DFT results

## ordered TlTe0.5S1.5 [Pnma]
r2SCAN+rVV10 results
average volume per atom: 27.2 Å³/atom
lab value: volume = 27.41 Å³/atom (293 K, diffraction)

## Sc4GeN3 [P63/mmc]
r2SCAN+rVV10 results
crystallographic density D_x: 4.62 g/cc
decomposition energy (negative if stable): 31 meV atom⁻¹
cohesive energy: 6.30 eV/atom
total DOS at the Fermi energy: 0.14 per eV per atom

## Fe3Ni6Ga [P2_1/m]
r2SCAN results
net magnetic moment μ: 1.22 μB per atom

## Mg3MoO6 [R3], (11-20) surface
r2SCAN+rVV10 results
remark: from the mean of two faces 0.3 eV apart; a learned potential puts a cut that couldn't be used 0.39 J/m² lower
electron affinity χ from a semilocal functional: 4.92 eV
depth of the valence band maximum below the vacuum level in semilocal DFT: 7.74 eV

## Sr2Pd3Sb2As (1 1 6) [Immm]
r2SCAN results
γ_surf: 0.75 J/m²

## Ti3ZnB4 [Pmmm]
r2SCAN results
crystallographic density D_x: 5.17 g/cc
decomposition energy (negative if stable): 14 meV atom⁻¹
cohesive energy: 5.91 eV/atom
total DOS at the Fermi energy: 0.18 per eV per atom

## Sr10Fe10O29 [Pmmm]
r2SCAN results
average volume per atom: 11.6 Å³/atom

## Dy2NiIr [P2_1/m]
r2SCAN results
K_0: 99 GPa

## Fe2NiB (3 2 1) [I-4]
r2SCAN results
γ_surf: 2.51 J/m²

## Ag2Te4O11 [P-1]
r2SCAN results
total (electronic + ionic) dielectric constant: 20.8

## ZrZnIn [Cmmm]
r2SCAN results
net magnetic moment μ: 0.00 μB per atom

## V6CoPd (2 1 1) [Pm-3]
r2SCAN results
γ_surf: 2.64 J/m²

## LiZnAs [P4/nmm]
r2SCAN results
formation enthalpy: -0.55 eV/atom

## Mg2TaN3 [Cmc2_1]
TASK results
calculated difference between the minimum direct gap and the fundamental gap with the TASK functional: 0.15 eV

## Ag2PtF6 [R-3]
HSE06 results
calculated E_g^dir: 4.30 eV

## Y5Au2Si2 [Cmce]
r2SCAN results
crystallographic density D_x: 6.83 g/cc
decomposition energy (negative if stable): 34 meV atom⁻¹
cohesive energy: 4.93 eV/atom
total DOS at the Fermi energy: 0.71 per eV per atom